PET-OMAD-S (machine-learned potential) predicts that ZrSc₂Pt₃Hg₃ (Amm2) (remark: without LO-TO splitting) has a highest zone-center phonon frequency of 200 cm⁻¹.

HSE12s predicts that WTi2Al3 (Amm2) (+2.4% uniaxial strain along [001]) has a calculated band gap of 0.00 eV.

DFT-PBEsol predicts that CrSn₂O₆ (P4₂/mnm) (-2.4% uniaxial strain along [110], other dimensions held) has a density of states within about 0.4 eV of the Fermi level of 0.251 states/eV per atom, a spin polarisation near the Fermi level of 99.97 %, a largest spin moment on one atom of 1.975 μB, an energy relative to the unstrained cell of 9.480 meV/atom and a uniaxial stress, positive in tension of -11.05 GPa.

EV93 gives AuVO₃ (R3̄) a mean electron effective mass of 2.42 electron masses.

WC predicts that HfO (I41md) has a density of states within about 0.2 eV of the Fermi level of 0.202 states/eV per atom and a mean Fermi velocity of 2.336 10⁵ m/s.

LAK gives ordered Al₀.₇₅In₀.₂₅PS₃Se (P1) an onset of strong absorption (10 per μm) of 3.713 eV, a reflectance at 589 nm of 17.66 %, a refractive index at 589 nm of 2.450, an extinction coefficient at 589 nm of 0.000, a refractive index at 193 nm of 2.190 and an extinction coefficient at 193 nm of 1.339.

SevenNet-0 (machine-learned potential) predicts that calcium tetraborate (Cmcm) (+2.4% biaxial strain in the (001) plane) has a volume of 8.7 Å³ per atom.

DFT-PBEsol predicts that ZrGeSiN₄ (Imma) (-0.5% biaxial strain in the (001) plane) has a volume of 10.6 Å³ per atom.

DFT-PBEsol predicts that wolframite nickel tungsten oxide (+3% uniaxial strain along [010]) has a volume of 10.5 Å³ per atom. In experiments on unstrained NiWO4 (P2/c), the volume is 10.65 Å³/atom (diffraction).

DFT-PBEsol predicts that Gd₂Cu₂S₅ (P4₂/m) has a lowest optical phonon at the zone centre (negative if imaginary) of 45.03 cm⁻¹.

DFT (r2SCAN) gives iron trigallide (P4₂/mnm) a hole mass (harmonic mean over directions) of 1.736 m_e.

OFR2 gives CaO4 (C2/c) a density of states within about 0.2 eV of the Fermi level of 0.845 states/eV per atom.

DFT-PBEsol gives Zr₆IrSb₂ (P6̄2m) a formation energy of -0.74 eV per atom.

hybrid DFT (HSE06) predicts that Zr₆CSb (R3̄) has a formation energy of -0.51 eV per atom.

DFT-PBEsol gives Y₂TiIr₃ (P4/mmm) a bulk modulus of 165 GPa.

MACE-MPA-0 (machine-learned potential) gives MnFeCo₃Pt₃ (P4mm) a bulk modulus of 204 GPa.

hybrid DFT (HSE06) gives Sc2O3 (Pbca) (+2.4% biaxial strain in the (100) plane) a calculated smallest direct gap of 5.768 eV, an energy relative to the unstrained cell of 12.76 meV/atom and a mean in-plane stress, positive in tension of 7.192 GPa. As measured, unstrained Sc2O3 (Ia-3) has a band gap of 5.9 eV (single crystal).

DFT-PBEsol predicts that Ni5Li2Sn (I4/mmm) has a bulk modulus of 116 GPa.

hybrid DFT (HSE06) predicts that Li₂PtAl (F4̄3m) has a density of states within about 0.2 eV of the Fermi level of 0.286 states/eV per atom and a mean Fermi velocity of 10.41 10⁵ m/s.

DFT-PBEsol gives Sb2O2Se (Immm) a volume of 20.5 Å³ per atom.

DFT (r2SCAN) predicts that InPS₂ (R3̄m) has a density of 3.837 g/cm³, a mean distance to the nearest neighbour of 2.403 Å, a lattice constant a of 3.694 Å, a lattice constant c of 23.07 Å and a mean distance from the P site to its 2 nearest neighbours of 2.333 Å.

DFT (r2SCAN) predicts that Lu2ZnPtO6 (C2/m) (on the lattice of La2ZnPtO6) has a hole mass (harmonic mean over directions) of 1.653 m_e.

vdW-DF3-opt1 predicts that ordered AgAlS₀.₅Te₁.₅ (Pc) (P1 order with 42% unlike pairs) (remark: doubtful: it includes the strain energy of another functional's geometry) has an energy relative to the C2 order of 8.740 meV/atom.

DFT (r2SCAN) gives Ce₂PdIn₈ (P4/mmm) (+1.5% uniaxial strain along [100]) a density of states within about 0.4 eV of the Fermi level of 0.636 states/eV per atom, a spin polarisation near the Fermi level of 34.53 % and a largest spin moment on one atom of 0.905 μB.

PET-MAD-S 1.6 (machine-learned potential) predicts that ordered Zr₂In₀.₅Ga₀.₅C (R3̄m) has a formation energy of -0.85 eV per atom.

DFT (r2SCAN) gives Ba₃Ga₂Ge₂ (Immm) (+2.4% biaxial strain in the (001) plane) a longest distance from Ge to its first shell of neighbours of 2.628 Å and a strain normal to the (001) plane of -1.481 %.

DFT (r2SCAN) gives NbMoRu₂Co₂ (Cm) a volume of 13.4 Å³ per atom.

HISS predicts that Ti₂Cu₃ (I4/mmm) (+1.5% shear strain between [001] and [100]) has a density of states within about 0.2 eV of the Fermi level of 0.374 states/eV per atom, a spin polarisation near the Fermi level of -10.15 % and a largest spin moment on one atom of 0.796 μB.

PBEsol+DMFT gives Mn₅FeCo₆ (Cmmm) a calculated band gap of 0.00 eV.

DFT (r2SCAN) predicts that MnNiAl₂ (P4/mmm) has a density of 5.476 g/cm³, a mean distance to the nearest neighbour of 2.518 Å, a lattice constant a of 2.803 Å, a lattice constant c of 6.470 Å and a mean distance from the Mn site to its 8 nearest neighbours of 2.644 Å.

r2SCAN+rVV10 gives FeGe6Se3Te4 (R3m) a density of 6.151 g/cm³, a mean distance to the nearest neighbour of 2.781 Å, a lattice constant a of 4.058 Å, a lattice constant c of 70.38 Å and a mean distance from the Fe site to its 6 nearest neighbours of 2.773 Å.

rSCAN predicts that B₄P₂BiSb (P3m1) has a density of states within about 0.2 eV of the Fermi level of 0.076 states/eV per atom.